DFT results

Formula & Space group & System & Method & Remark & Maximum zone-center phonon frequency (no LO-TO splitting) [cm^-1] & measured \\
\hline
AgBrInP & P2/m, #10 & - & PET-OMAD-S (machine-learned potential) & without LO-TO splitting & 264 & - \\
MgZn3S2Se2 & P3m1 & -1.5% uniaxial strain along [0001] & MACE-MPA-0 (machine-learned potential) & without LO-TO splitting & 352 & - \\
L12 Rh₃Ta & - & - & PBE & without LO-TO splitting & 218 & - \\
AsCNaTi₂ & P4mm, #99 & - & MACE-MPA-0 (machine-learned potential) & without LO-TO splitting & 474 & - \\
BaMg2Bi2 & P-3m1 & - & PET-OMAD-S+D3(BJ) (machine-learned potential) & without LO-TO splitting & 229 & - \\
S₂W & P6₃/mmc, #194 & -1% uniaxial strain along [11-20] & PET-OMAD-S+D3(BJ) (machine-learned potential) & without LO-TO splitting & 442 & unstrained S2W (P63/mmc): highest zone-centre phonon = 438.3 cm⁻¹ (powder, 300 K, infrared reflectance) \\
LiS₂Sb & P-3m1, #164 & - & PBE & without LO-TO splitting & 318 & - \\
ordered Ga₀.₅Al₀.₅As₀.₅Sb₀.₅ & P3m1, #156 & -0.8% biaxial strain in the (0001) plane & LDA & without LO-TO splitting & 338 & - \\
beta-GaN & - & - & PBE & without LO-TO splitting & 513 & highest zone-centre phonon = 552 cm⁻¹ \\
AlAs₂Ga₂P & I-4m2, #119 & -3.6% biaxial strain in the (100) plane & PBEsol & without LO-TO splitting & 402 & - \\
ordered Ta₀.₅Nb₀.₅C & P-6m2, #187 & -0.8% biaxial strain in the (0001) plane & SevenNet-l3i5 (machine-learned potential) & without LO-TO splitting & 657 & - \\
Fe₂MnNi₅Pt₄ & Pmmm, #47 & - & SevenNet-l3i5 (machine-learned potential) & without LO-TO splitting & 236 & - \\